Calculated properties

Task: estimate the SevenNet-l3i5 (machine-learned potential) result for Hf3Mo2C2N3 in R3m (at 7.5 GPa).
Answer: atomic volume 11.1 Å³ per atom

Q: What does r2SCAN give for SrAlO₃ in Pm3̄m, cubic?
A: The electronic density of states near the Fermi level (within about 0.2 eV) is 0.750 states/eV per atom.

Experiment gives unstrained CoB (Pnma) a volume of 7.86 Å³/atom (diffraction).
Task: estimate the MACE-MPA-0 (machine-learned potential) result for CoB in I4₁/amd, tetragonal (-1% biaxial strain in the (001) plane).
Answer: atomic volume 7.8 Å³ per atom

Q: What does HISS give for Pb₄H₆Cl₁₀Si₄ in P1̄, triclinic (at 3 GPa)?
A: The theoretical minimum vertical band gap is 2.701 eV.

Task: estimate the rev-vdW-DF2 result for BiInOS2 in P4/nmm.
Answer: ΔEf -0.91 eV/atom

Task: estimate the HSE06 result for Be2ZnHg5S8 in C2.
Answer: theoretical energy gap 1.70 eV

Q: What does PBEsol+DMFT give for Pd₄CuAg in C2/m, monoclinic (on the lattice of Pd4CuIn)?
A: The long-time d-shell moment in the paramagnet (maximum over sites) is 0.085 μB, the maximum instantaneous local moment of a d shell is 0.634 μB and the quasiparticle mass enhancement is 1.115.

Q: What does LDA+SOC give for B2 CoAl in Pm-3m?
A: The electronic density of states near the Fermi level (within about 0.2 eV) is 0.477 states/eV per atom and the mean magnitude of the group velocity on the Fermi surface is 2.840 10⁵ m/s.